When TaTl3Se4 (I-43m) is calculated with r2SCAN+rVV10, the calculated minimum vertical gap between the valence and conduction bands is 2.42 eV.
When PbSrO3 (Cmcm) is calculated with r²SCAN, the magnetic moment is 0.00 μB per atom.
We ran HSE06 on Bi2SnO5 (Cmc21) and found that its calculated minimum vertical gap between the valence and conduction bands is 3.24 eV.
When ZnVO6P (P1) is calculated with at 0 K, r2SCAN, the largest clamped electro-optic coefficient is 8.30 pm/V, the clamped n³r along the optimal direction is 44.0 pm/V and the maximum clamped n³r/ε (ε along the applied field) is 7.07 pm/V.
When SiB2O5 (P1) is calculated with r2SCAN+rVV10, the volume per atom is 12.8 Å^3/atom.
We ran a learned potential, Reuss's bound at 300 K, on a structure that the potential relaxed and DFT didn't on AlSiCN (P3m1) and found that its MLIP-predicted bulk modulus (Reuss average) at room temperature is 211.4 GPa.
We ran r²SCAN on Cu3Pd4Li3 (P-6m2) and found that its volume per atom is 13.2 Å^3/atom.
We ran r²SCAN on Be4ThLaSi4 (P4/mmm) and found that its magnetic moment is 0.00 μB per atom.
When Zr2CN4 (P-3m1) is calculated with r2SCAN+rVV10, the static εr is 17.6.
We ran r²SCAN on cubic perovskite SnCsF3 and found that its ΔHf is -2.58 eV atom⁻¹.
We ran HSE06 on HgMnS2 (R3m) and found that its calculated Eg is 1.66 eV.
We ran r²SCAN on K2BeB2O5 (C2) and found that its static εr is 5.7.
We ran PBEsol on Ir2PaYGe4 (Immm) and found that its theoretical density is 11.02 g/cm³ and its density of states at the Fermi level is 0.46 per eV per atom.
We ran r²SCAN on TaNbC (P3m1) and found that its volume per atom is 14.0 Å^3/atom.
When MoRb2Se4 (Pnma) is calculated with r2SCAN+rVV10, the calculated minimum vertical gap between the valence and conduction bands is 1.42 eV.
When AgNa3Br4 (Pm-3m) (element: Ag) is calculated with r2SCAN+rVV10, harmonic, the square root of the one-axis MSD of silver atoms at 298 K calculated with the r²SCAN functional is 0.175 Å.
We ran r2SCAN, from the optical spectrum on PdGe (P2_13) and found that its intraband plasma energy ħω_p is 2.75 eV.
When AuCuMn3 (P4/nmm) is calculated with r2SCAN, from the Fermi surface, the average unscreened plasma frequency is 4.20 eV.
When CaAl2Si2 (P-3m1) is calculated with r2SCAN+rVV10, the ΔHf is -0.36 eV atom⁻¹.
When Hg2MoO4·H2O (P1) is calculated with r²SCAN, the volume per atom is 17.2 Å^3/atom.
When NbCu3Se2S2 (P-42m) is calculated with HSE06, the calculated minimum vertical gap between the valence and conduction bands is 2.57 eV.
When TiNa2F6 (P321) is calculated with r²SCAN, the theoretical density is 2.80 g/cm³, the energy relative to the most stable decomposition products is -52 meV/atom and the E_coh is 4.81 eV atom⁻¹. In experiments on TiNa2F6 (hexagonal, P-3m1), the density is 2.78 g/cm³.
When TcZrSb (I4/mmm) is calculated with r²SCAN, the magnetic moment is 0.00 μB per atom.
When Cs3BO3 (Pbam) is calculated with HSE06, the calculated minimum vertical gap between the valence and conduction bands is 4.03 eV.
When Ga2NbZr2Sc (P-3m1) is calculated with r²SCAN, the ΔHf is -0.46 eV atom⁻¹.
We ran r²SCAN on CaNaP (F-43m) and found that its volume per atom is 25.7 Å^3/atom.
We ran r2SCAN with spin-orbit coupling on Bi2SbTeI (R3m) and found that its r2SCAN+SOC band gap is 0.00 eV and its topological bandgap Eg from r2SCAN is 0.00 eV.
When Li6NCl3 (R-3) is calculated with the Bethe-Salpeter equation (on r2SCAN's bands), the S1 exciton binding energy (BSE) is 0.703 eV, the energy separation from S1 to the first bright excitonic state is 0.000 meV, the total oscillator strength density of the lowest-lying bright exciton is 0.33 per nm³ and the energy of the lowest singlet exciton relative to the lowest triplet is 116.5 meV.
When GaPO4 (Imma) is calculated with r²SCAN, the calculated minimum vertical gap between the valence and conduction bands is 5.01 eV. Experiment gives GaPO4 (P3121) a band gap of 7.1 eV.
We ran a calculation of effective masses (r2SCAN on HSE06's structure, without spin-orbit coupling) on ordered In0.5Al0.5O (P2_13) and found that its absolute VBM offset between spin channels is 0.00 eV.
We ran r²SCAN on Be2AuCu (Fm-3m) and found that its magnetic moment is 0.00 μB per atom.
When BeLi2Cl4 (Pmn2_1) is calculated with r²SCAN, the ΔHf is -1.89 eV atom⁻¹. When BeLi2Cl4 (phase not stated) is measured, the formation enthalpy is -1320 kJ/mol (298 K).